First-principles data

## niobium tungsten sulfide (NbWS4) (C2/m)
PBE+D3(BJ) results
cell volume per atom: 18.0 Å³/atom

## face-centered cubic Au (001) surface, t_film = 12.4 Å
rSCAN results
remark: doubtful: it includes the strain energy of another functional's geometry
surface energy per unit area: 1.03 J m⁻²
experiment: Au (Fm-3m): mean surface energy 1.35 J/m² (solid-vapor interface)

## Zn2SO (P-4m2)
DFT (LDA) results
remark: doubtful: it includes the strain energy of another functional's geometry
ΔE_mix vs. F-43m ZnO and F-43m ZnS: 102.6 meV atom⁻¹

## Sn2Pb3Si3 (Pm)
DFT (LDA) results
cell volume per atom: 28.9 Å³/atom

## manganese bismuth telluride (MnBi2Te4) (R-3m)
PBE+rVV10L+U results
maximum local spin moment: 4.536 μ_B
experiment: ordered moment 4.04 μB (for Mn, 10 K, neutron powder diffraction)

## SiGe5N8 (Pm), neutral vacant Ge site (site 2 of 5), 28-atom simulation cell
DFT (LDA) results
remark: doubtful: the moment doesn't fit the electron count, so bands are partly filled on this k-mesh
calculated largest energy gap near the Fermi level: 1.902 eV
calculated HOMO-LUMO gap: 0.000 eV

## GaAl5N3As3 (P3m1), neutral interstitial N, relative to the pure elements, supercell of 48 atoms
PET-MAD-S 1.6 (machine-learned potential) results
energy of formation: 2.89 eV

## Ga2SbP (P-4m2)
PET-OMat-S (machine-learned potential) results
cell volume per atom: 25.2 Å³/atom

## paratellurite (TeO2), (001) surface, t_film = 9.3 Å
DFT-HSE06 results
ionization energy: 6.10 eV

## tantalum molybdenum carbide (Ta5MoC6) (C2/m), (100) surface, t_film = 4.7 Å
DFT-PBEsol results
average DOS within approximately ±0.2 eV of the Fermi level: 0.734 states/eV per atom

## Lu-Cu compound LuCu5 (F-43m), neutral Cu antisite on the Lu site, 24-atom simulation cell
DFT-PBE results
average DOS within approximately ±0.4 eV of the Fermi level: 0.437 states/eV per atom

## ThTiB4 (Cmmm), C substituting for B (site 2 of 3), 12.5% C
DFT-PBEsol results
average DOS within approximately ±0.4 eV of the Fermi level: 0.269 states/eV per atom

## Be2CdZnTe3Se (Cm), (010) surface, 8.2 Å film
DFT-PBEsol results
calculated smallest direct gap: 2.183 eV

## indium gallium aluminum oxide (InGaAl2O6) (R3)
DFT-PBEsol results
G_Hill: 108.9 GPa
polycrystalline Young's modulus (Hill): 277.7 GPa
highest Gamma-point phonon wavenumber of the calculated cell: 689.8 cm⁻¹
ΔE_mix vs. R3c GaAlO3 and R3c InAlO3: 15.97 meV atom⁻¹
νH: 0.275
polycrystalline longitudinal elastic wave velocity vl: 7.834 km/s

## lutetium tantalum oxide (LuTaO4) (Cmmm)
DFT-PBEsol results
highest Gamma-point phonon wavenumber of the calculated cell: 807.0 cm⁻¹

## Al5BN4P2 (P3m1), As incorporated on the P sublattice (3-fold site), sublattice concentration 1/8
DFT-r2SCAN results
remark: doubtful: it includes the strain energy of another functional's geometry
energy of substitution: 0.58 eV

## WTi3Si3Ge (Pm), neutral vacant Si site (next to 4 Ge, 2 Si, 4 Ti and 2 W), 32-atom simulation cell
DFT-PBE results
average DOS within approximately ±0.4 eV of the Fermi level: 0.714 states/eV per atom

## zincblende NbN (110) surface, t_film = 10.1 Å
DFT (LDA) results
average DOS within approximately ±0.2 eV of the Fermi level: 0.626 states/eV per atom

## VCr3B3C (Amm2), (010) surface, 4.4 Å film
DFT (LDA) results
remark: doubtful: it includes the strain energy of another functional's geometry
surface energy per unit area: 4.42 J m⁻²

## Sr4ZrTi3O12 (Im-3m)
SevenNet-0+D3(BJ) (machine-learned potential) results
bulk modulus B: 172 GPa

## lutetium cobalt ruthenium boride (Lu2Co5RuB4) (Cmmm)
MACE-MPA-0 (machine-learned potential) results
bulk modulus B: 192 GPa

## indium gallium telluride (InGaTe5) (I-4)
DFT-r2SCAN results
remark: doubtful
CBM effective mass: 0.23 mₑ

## lanthanum iron germanide (LaFe2Ge2) (I4/mmm), (101) surface, t_film = 3.8 Å
DFT-r2SCAN results
remark: doubtful
average DOS within approximately ±0.2 eV of the Fermi level: 1.100 states/eV per atom

## Pt3Se4Te2 (P3m1), two-dimensional (2D) nanosheet, 2-layer stack
DFT-r2SCAN results
remark: doubtful
E_vac − EF: 4.92 eV